Simulation summary

Within EAM (force field), TaCu in R-3m (remark: without LO-TO splitting) is found to have a highest phonon wavenumber at q = 0 (without LO–TO splitting) of 237 1/cm.
Ta2ZnSn in Pmmm (+1.6% (001) biaxial strain, out-of-plane dimension fixed) was studied in DFT-PBE (remark: without LO-TO splitting), where its highest phonon wavenumber at q = 0 (without LO–TO splitting) equals 178 1/cm.
Within PET-OMat-S (machine-learned potential), ordered Sn0.25Ge0.75 in P-3m1 (+1.6% (0001) biaxial strain, out-of-plane dimension fixed) (remark: without LO-TO splitting) is found to have a highest phonon wavenumber at q = 0 (without LO–TO splitting) of 254 1/cm.
B2 RuAl in Pm-3m was studied in DFT-PBEsol (remark: without LO-TO splitting), where its highest phonon wavenumber at q = 0 (without LO–TO splitting) equals 322 1/cm.
Within PET-MAD-S 1.6 (machine-learned potential), tetragonal WO3 in P4/nmm ((001) biaxial strain, ε = -0.8%) (remark: without LO-TO splitting) is found to have a highest phonon wavenumber at q = 0 (without LO–TO splitting) of 1058 1/cm.
GeSb2S4 in R3m (external pressure of 6 GPa) was studied in r2SCAN+rVV10 (remark: without LO-TO splitting), where its highest phonon wavenumber at q = 0 (without LO–TO splitting) equals 322 1/cm.
Within SevenNet-0 (machine-learned potential), PtNi3Si2 in P-3m1 (remark: without LO-TO splitting) is found to have a highest phonon wavenumber at q = 0 (without LO–TO splitting) of 377 1/cm.
Within DFT-PBEsol, Ca2TiNbO6 in P4/mmm (remark: without LO-TO splitting) is found to have a highest phonon wavenumber at q = 0 (without LO–TO splitting) of 738 1/cm.
VHf2NbO8 in Cmm2 was studied in PET-OMat-S (machine-learned potential) (remark: without LO-TO splitting), where its highest phonon wavenumber at q = 0 (without LO–TO splitting) equals 775 1/cm.
Al3AsSb2 in P3m1 (+3% (11-20) biaxial strain, out-of-plane dimension fixed) was studied in DFT-PBE (remark: without LO-TO splitting), where its highest phonon wavenumber at q = 0 (without LO–TO splitting) equals 315 1/cm.
CsYSn2O6 in P4/mmm was studied in PET-OMat-S (machine-learned potential) (remark: without LO-TO splitting), where its highest phonon wavenumber at q = 0 (without LO–TO splitting) equals 741 1/cm.
ordered Hg0.25Zn0.75S in P-4m2 (+2.4% (001) biaxial strain, out-of-plane dimension fixed) was studied in DFT-PBEsol (remark: without LO-TO splitting), where its highest phonon wavenumber at q = 0 (without LO–TO splitting) equals 299 1/cm.
Within PET-OMat-S (machine-learned potential), ordered Si0.5Ge0.5 in R-3m (remark: without LO-TO splitting) is found to have a highest phonon wavenumber at q = 0 (without LO–TO splitting) of 471 1/cm. In the lab, Si0.5Ge0.5 (diamond-type random alloy, Fd-3m) shows a highest zone-centre phonon of 490 cm⁻¹ (film, 300 K, Raman scattering).
Sn3Pb3Si2 in P3m1 was studied in PET-OMAD-S (machine-learned potential) (remark: without LO-TO splitting), where its highest phonon wavenumber at q = 0 (without LO–TO splitting) equals 285 1/cm.
wurtzite ZnS in P63mc was studied in Stillinger-Weber (force field) (remark: without LO-TO splitting), where its highest phonon wavenumber at q = 0 (without LO–TO splitting) equals 474 1/cm. Experimentally, ZnS (F-43m) has a highest zone-centre phonon of 277 cm⁻¹ (Raman scattering at room temperature).
WSTe in P3m1 was studied in optB88-vdW (remark: without LO-TO splitting), where its highest phonon wavenumber at q = 0 (without LO–TO splitting) equals 330 1/cm.